GeBi2STe3, two-dimensional (2D) nanosheet / PBE / calculated minimum vertical band gap: 0.546 eV
WBiI [P-6m2, #187] / LDA / N(E_F): 0.962 states/eV per atom
cubic ZrN / PW91 / average DOS within approximately ±0.2 eV of the Fermi level: 0.328 states/eV per atom / mean Fermi velocity ⟨v_F⟩: 10.30 10⁵ m/s
Ga4AlSb5 [I-4m2] / LDA / compression modulus: 56 GPa
LaCoAl4 [Pmma, #51], under uniaxial strain of -1.6% in the [001] direction / PBEsol / unit-cell edge length a: 7.650 Å / lattice constant b: 4.042 Å / c-axis lattice parameter: 6.813 Å / density: 4.820 g cm⁻³ / mean nearest-neighbour distance: 2.528 Å / minimum distance from Co to its nearest neighbors: 2.288 Å; vs expt.: LaCoAl4 (Pmma): a = 7.701, b = 4.082, c = 7.023 Å (diffraction, on the paper's own axes); unstrained LaCoAl4 (orthorhombic, Pmma): density 4.61 g/cm³
PdCu3InBi [P-6m2], at 8 GPa / r2SCAN / unit-cell edge length a: 4.496 Å / c-axis lattice parameter: 5.459 Å / density: 10.79 g cm⁻³ / mean nearest-neighbour distance: 2.578 Å / minimum distance from Bi to its nearest neighbors: 2.596 Å / maximum distance from Bi to its first-shell neighbors: 2.978 Å
TiSiO4 [Cmmm, #65] / r2SCAN / orientationally averaged effective hole mass (harmonic average): 1.848 m₀
TiSi2O6 [C222, #21], (100) plane strained biaxially by -2.25% / PET-MAD-S 1.6 (machine-learned potential) / mean atomic volume: 15.2 Å³/atom
BiSb3SeTe5 [Cm], -4.5% biaxial strain in the (100) plane / HSE06 / calculated energy gap: 0.00 eV
Ba2BiSbO6 [Fm-3m, #225], (001)-plane biaxial strain: +2.4%, cell clamped out of plane / GLLB-SC / orientationally averaged effective hole mass (harmonic average): 0.691 m₀
cubic pyrochlore Y2Ge2O7 / r2SCAN / mean atomic volume: 11.1 Å³/atom; vs expt.: Y2Ge2O7 (P41212): volume 13.02 Å³/atom (diffraction)
MgZn2In2O6 [R3m, #160], (0001) plane strained biaxially by +0.8% / PBE / mean atomic volume: 13.5 Å³/atom